{"compound": "Ag2Hf2NbPO10", "space_group": "C2", "method": "r2SCAN+D3(BJ)", "average high-frequency dielectric constant": 3.814, "static refractive index n(0) averaged over directions": 1.953}
{"compound": "N1 W1 Zr1", "space_group": "Imma", "method": "r2SCAN", "electronic DOS in a window of about ±0.2 eV centered on the Fermi energy [states/eV per atom]": 0.403, "direction-averaged ωp [eV]": 4.249, "directionally averaged resistivity–mean free path product [10⁻¹⁶ Ω m²]": 14.61}
{"compound": "C1 Hf2 N2 Nb1", "space_group": "Imm2", "method": "r2SCAN", "electronic DOS in a window of about ±0.2 eV centered on the Fermi energy [states/eV per atom]": 0.299, "direction-averaged ωp [eV]": 6.468, "directionally averaged resistivity–mean free path product [10⁻¹⁶ Ω m²]": 9.728}
{"compound": "C1 Fe1 La1", "space_group": "P4/nmm", "method": "BEEF-vdW", "calculated bandgap [eV]": 0.00}
{"compound": "gallium(III) sulfide", "space_group": "Cm", "method": "HSE06", "volume [Å³ per atom]": 24.6, "expt.": "Ga2S3 (Cc): volume = 21.34 Å³/atom (294 K, diffraction)"}
{"compound": "MgBi4O8", "space_group": "P-1", "system": "-1% biaxial strain in the (001) plane", "method": "MS1", "calculated bandgap [eV]": 1.23}
{"compound": "Cu1 Ga2 Li1 Se4", "space_group": "I4̄2m", "system": "-0.5% strain applied along the [100] axis", "method": "HSE06", "lowest optical phonon frequency at Γ (imaginary shown as negative) [cm^-1]": 71.92}
{"compound": "hafnium silicate", "space_group": "I4₁/amd", "system": "+3% biaxial strain parallel to (001)", "method": "r2SCAN+D3(BJ)", "energy difference ΔE with respect to the unstrained lattice [meV per atom]": 23.41, "⟨σ∥⟩ (tension positive) [GPa]": 10.89}
{"compound": "Bi2 Ca1 Hf1 O6", "space_group": "R3", "system": "(0001) biaxial strain, ε∥ = -3.6%, ε⊥ = 0", "method": "r2SCAN", "⟨σ∥⟩ (tension positive) [GPa]": -11.83}
{"compound": "Al1 Ni2 Sc1", "space_group": "P4/mmm", "method": "HSE06", "electronic DOS in a window of about ±0.2 eV centered on the Fermi energy [states/eV per atom]": 0.405, "average electron speed at the Fermi level [10⁵ m/s]": 6.505}
{"compound": "Cs1 F6 Hf1 Li1", "space_group": "P312", "method": "PBEsol", "c13 [GPa]": 14.48, "c33 [GPa]": 35.11, "c44 [GPa]": 10.49, "Voigt-Reuss-Hill Poisson ratio ν_VRH": 0.310, "polycrystalline longitudinal elastic wave velocity vl [km s⁻¹]": 2.933, "S-wave velocity of the polycrystalline material [km s⁻¹]": 1.539}
{"compound": "Si6 V1 W2", "space_group": "C222", "method": "PBEsol", "E_form [eV/atom]": -0.47}
{"compound": "Heusler TiCo2Al", "space_group": "Fm-3m", "system": "+2.4% biaxial strain in the (001) plane", "method": "PBEsol", "remark": "without LO-TO splitting", "highest optical phonon frequency at Γ [cm^-1]": 364}
{"compound": "hexagonal titanium diboride", "system": "-1.5% strain applied along the [112̄0] axis", "method": "r2SCAN", "electronic DOS in a window of about ±0.2 eV centered on the Fermi energy [states/eV per atom]": 0.130, "energy difference ΔE with respect to the unstrained lattice [meV per atom]": 4.019, "uniaxial stress (tension positive) [GPa]": -10.18}
{"compound": "S3 Se3 Sn1 W2", "space_group": "Cm", "system": "(001) biaxial strain, ε∥ = +1.6%, ε⊥ = 0", "method": "r2SCAN+D3(BJ)", "remark": "without LO-TO splitting", "highest optical phonon frequency at Γ [cm^-1]": 380}
{"compound": "Al1 In3 Sb4", "space_group": "Pm", "system": "cell parameters taken from Ga₃AlSb₄", "method": "r2SCAN+D3(BJ)", "calculated bandgap [eV]": 0.73}
{"compound": "silicon diselenide", "space_group": "Fdd2", "method": "SCAN", "calculated bandgap [eV]": 2.63, "expt.": "SiSe2 (phase not stated): band gap = 2.4 eV"}
{"compound": "Ba2 O6 Se1 Zn1", "space_group": "Fm3̄m", "system": "+2.4% biaxial strain parallel to (001)", "method": "LDA", "remark": "without LO-TO splitting", "highest optical phonon frequency at Γ [cm^-1]": 634}
{"compound": "Cs2AgTaSe4", "space_group": "Fddd", "system": "+2% uniaxial strain along [010]", "method": "PBEsol", "energy difference ΔE with respect to the unstrained lattice [meV per atom]": 0.666, "uniaxial stress (tension positive) [GPa]": 0.314}
{"compound": "Ru4Zn2SnGe", "space_group": "P4/mmm", "method": "SevenNet-l3i5 (machine-learned potential)", "remark": "without LO-TO splitting", "highest optical phonon frequency at Γ [cm^-1]": 211}
{"compound": "B1 In1 P1 Sb1", "space_group": "R3m", "method": "B1WC", "calculated bandgap [eV]": 1.18}
{"compound": "Ca2 La1 Zn3", "space_group": "P4/mmm", "method": "r2SCAN", "electronic DOS in a window of about ±0.2 eV centered on the Fermi energy [states/eV per atom]": 0.804, "direction-averaged ωp [eV]": 4.144, "Drude ħω_p (ab-plane component) [eV]": 4.453, "ωp ∥ c [eV]": 3.445, "directionally averaged resistivity–mean free path product [10⁻¹⁶ Ω m²]": 14.21, "basal-plane ρλ [10⁻¹⁶ Ω m²]": 12.17}
{"compound": "Ti4NiAl", "space_group": "I422", "method": "HSE06", "E_form [eV/atom]": -0.14}
{"compound": "cadmium cyanamide", "space_group": "I4̄2d", "method": "optB88-vdW", "electron band mass [m_0]": 0.83}